SevenNet-0 (machine-learned potential) predicts that L12 Fe3Pt has a bulk elastic modulus of 157 GPa.
r²SCAN+SOC predicts that In2Ga3Sb5 in No. 5 has a bulk elastic modulus of 48 GPa.
r2SCAN predicts that ZrTi2Nb2N5 in No. 160 (uniaxially strained by -2.4% along [0001]) has a lattice parameter a of 3.115 Å, a c-axis lattice parameter of 37.30 Å, a mass density of 7.038 g/cm³, an average nearest-neighbor distance ⟨dNN⟩ of 2.174 Å, a d_min(Zr–first shell) of 2.245 Å and a longest Zr–neighbour distance in the first coordination sphere of 2.246 Å.
SevenNet-0 (machine-learned potential) gives rutile vanadium dioxide in No. 136 (uniaxially strained by +1.2% along [001]) a volume per atom of 10.3 Å^3/atom. Experimentally, unstrained VO2 (P42/mnm) has a volume of 9.77 Å³/atom (diffraction).
GW (G0W0 from PBE) predicts that Sc2InN3 in No. 164 has a calculated min. direct gap of 3.261 eV.
PBE+U gives Na4V2O7 in No. 12 a volume per atom of 14.9 Å^3/atom.
r2SCAN predicts that Na2IBr in No. 123 has a mass density of 3.459 g/cm³, an average nearest-neighbor distance ⟨dNN⟩ of 3.113 Å, a lattice parameter a of 4.415 Å, a c-axis lattice parameter of 6.225 Å and an average distance from the Na site to its 6 nearest neighbors of 3.119 Å.
PET-OMat-S (machine-learned potential) predicts that NaCsNbSe2 in No. 156 has a lowest zone-center optical phonon frequency (negative if imaginary) of 45.35 cm⁻¹.
PBE predicts that Ni3Cu3Sn2 in No. 25 (4 GPa) has a longest Sn–neighbour distance in the first coordination sphere of 2.727 Å and a volume strain εV of -2.696 %.
PET-MAD-S 1.6 (machine-learned potential) predicts that CuIn2AsS2 in No. 119 has a formation energy from the elements of -0.54 eV per atom.
revTPSS gives rock-salt vanadium carbide in No. 225 (3 GPa) a calculated band-gap energy of 0.00 eV. Experiment gives VC (NaCl type, Fm-3m) at ambient pressure a band gap of 0 eV (a metal, no gap).
HSE06 predicts that In5GaP6 in No. 6 has a calculated min. direct gap of 1.329 eV.